Simulation summary

crystal; symmetry; case; method; remark; result; observed
Mg₃Cu₂; No. 164; -; r2SCAN; -; energy of formation 0.00 eV/atom; -
LaFClI; No. 160; -1.5% equibiaxial strain in (0001); HSE06+D3; -; volume 27.8 Å³/atom; -
GdCu4In; F-43m; -; HISS; -; calculated band gap 0.00 eV; -
MgLu₃N; No. 221; -; PBEsol; -; energy of formation -0.75 eV/atom; -
HfMoVN₃; No. 44; -; HSE06; -; calculated band gap 0.00 eV; -
BaSnV₂O₈; No. 164; -; BEEF-vdW; without LO-TO splitting; top optical phonon 931 cm-1; -
La₂Bi; No. 139; -; r2SCAN; -; density of states within about 0.2 eV of the Fermi level 1.252 states/eV per atom; -
AcCuTeO₆; No. 149; -; r2SCAN; -; energy of formation -1.82 eV/atom; -
HfZrCSb; No. 186; -; PBEsol; -; volume 17.2 Å³/atom; -
ordered Hf₀.₅Ti₀.₅TaN; No. 6; -; PBEsol; -; "lowest optical phonon at the zone centre (negative if imaginary) 129.1 cm⁻¹; electron-phonon coupling constant λ 0.253; electrons' mean free path at 300 K 7.532 nm"; -
TaVIr₆Al₄; No. 139; -; r2SCAN; -; volume 13.9 Å³/atom; -
Pt₂Zn₂Sn; No. 164; -; r2SCAN; -; resistivity times mean free path, ρλ (along c) 13.71 10⁻¹⁶ Ω m²; -
AlAsO₄; No. 65; -; PBEsol; -; bulk modulus 221 GPa; AlAsO4 (trigonal, P3121): bulk modulus = 36 GPa
W₂PtAg; No. 38; -; PBEsol; -; calculated band gap 0.00 eV; -
Ta₂MoVC₄; No. 25; -; SevenNet-l3i5 (machine-learned potential); -; volume 10.7 Å³/atom; -
PbSnS2; R-3m; +1% biaxial strain in the (0001) plane; r²SCAN0; doubtful; calculated band gap 0.74 eV; unstrained PbSnS2 (Pnma): optical gap = 1.05 eV
Ag2HgGeS2Te2; Fmm2; on the lattice of Ag2HgSnS2Te2; LDA; -; density of states within about 0.2 eV of the Fermi level 0.118 states/eV per atom; -
PtZr₂S₃Te₃; No. 8; -; LDA; -; volume 22.6 Å³/atom; -
orthorhombic Cu₂GeSe₃; -; +1% equibiaxial strain in (001); PET-MAD-S 1.6 (machine-learned potential); -; volume 21.8 Å³/atom; unstrained Cu2GeSe3 (Cc): volume = 21.48 Å³/atom (293 K, diffraction)
LiAgTe; No. 216; -; r2SCAN; -; calculated band gap 1.23 eV; -
K2ThSb2; P-3m1; -; HSE06; -; calculated band gap 1.23 eV; -
MoCu₃; No. 47; -; HSE06; doubtful; density of states within about 0.2 eV of the Fermi level 0.392 states/eV per atom; -
ordered Sr₂AsCl₀.₅Br₀.₅; No. 10; -; r²SCAN+D4; -; hole mass (harmonic mean over directions) 0.723 m_e; -
Ca₂PtAu; No. 38; -; r2SCAN; -; "lattice constant a 4.415 Å; lattice constant b 4.008 Å; lattice constant c 10.82 Å; density 8.192 g/cm³; mean distance to the nearest neighbour 2.912 Å"; -